First-principles data

Task: estimate the GGA-PBEsol result for the (101) Ni₂B surface (I4/mcm, tetragonal) (8.0 Å film).
Answer: electronic DOS in a window of about ±0.2 eV centered on the Fermi energy 0.614 states/eV per atom

Task: estimate the GGA-PBEsol result for the (010) ordered PbS₀.₈Se₀.₂ surface (Immm, orthorhombic) (8.9 Å film).
Answer: surface formation energy 0.3 J m-2

Q: What does GGA-PBEsol give for the (010) ordered Ge₀.₁₂₅Si₀.₈₇₅ surface (Cmm2, orthorhombic) (14.2 Å film, hydrogen-capped) (remark: doubtful: it includes the strain energy of another functional's geometry)?
A: The excess energy per unit surface area vs. the bulk and free H₂ molecules is 0.430 J m-2.

Task: estimate the PET-MAD-S 1.6 (machine-learned potential) result for silicon at the gallium position (next to 4 Sb) in In₂Ga₄P₃Sb₃ (Pmm2, orthorhombic) (1 in 8).
Answer: substitution energy E_sub 0.9 eV

Q: What does MACE-MPA-0 (machine-learned potential) give for MgSn3Se4 (Pm-3m)?
A: The atomic volume is 26 Å³ per atom.

Q: What does PBE0@PBE give for a freestanding sheet of PbSnO₂ (P4mm, tetragonal) (3 layers) (remark: doubtful)?
A: The ionization energy is 6.3 eV.

Experiment gives ZnSe (P63mc) a band gap of 2.8 eV (wurtzite, 0 K, direct).
Q: What does HSE06@PBE give for wurtzite ZnSe (P63mc)?
A: The computed smallest direct gap is 2.431 eV.

Q: What does PBE+D3(BJ) give for the (11-20) Al₄N₃P surface (P3m1, trigonal) (8.2 Å film) (remark: doubtful: it includes the strain energy of another functional's geometry)?
A: The surface formation energy is 1.3 J m-2.

Task: estimate the r2SCAN meta-GGA result for the (11-20) surface of AlH3 (R-3c) (11.0 Å film) (remark: doubtful: it includes the strain energy of another functional's geometry).
Answer: surface formation energy 0.7 J m-2

Task: estimate the GGA-PBE result for the (110) Fe₂CoNi surface (P4/mmm, tetragonal) (6.8 Å film) (remark: doubtful: it includes the strain energy of another functional's geometry).
Answer: surface formation energy 2.5 J m-2

Task: estimate the GGA-PBE result for Cs₄SnPb₃I₁₂ (I4/m, tetragonal).
Answer: atomic volume 50 Å³ per atom

In the lab, Au4Al (P213) shows a volume of 16.59 Å³/atom (diffraction).
Q: What does EAM (force field) give for Au4Al (R-3m) (remark: doubtful: it relaxed to a cell whose proportions differ from the given one's by over 8%)?
A: The atomic volume is 17 Å³ per atom.

Task: estimate the BLYP+D3 result for a neutral indium-site vacancy (site 5 of 6) in In₆As₅Sb (Pm, monoclinic) (24-atom cell, from the pure elements) (remark: doubtful: it includes the strain energy of another functional's geometry).
Answer: formation energy 2.8 eV

Task: estimate the PET-MAD-S 1.6 (machine-learned potential) result for the (100) AgInSe₂ surface (P4/nmm, tetragonal) (3.9 Å film).
Answer: surface formation energy 0.1 J m-2

In the lab, InSe (R3m) shows a formation enthalpy of -118 kJ/mol (powder, 298 K, standard enthalpy from Barin's thermochemical tables).
Q: What does DFT-LDA give for epsilon-InSe (remark: doubtful: it includes the strain energy of another functional's geometry)?
A: The enthalpy of formation is -0.5 eV/atom.

Q: What does GGA-PBEsol give for the (11-20) surface of GaAl3N4 (P3m1) (7.9 Å film) (remark: doubtful: it includes the strain energy of another functional's geometry)?
A: The surface formation energy is 2.3 J m-2.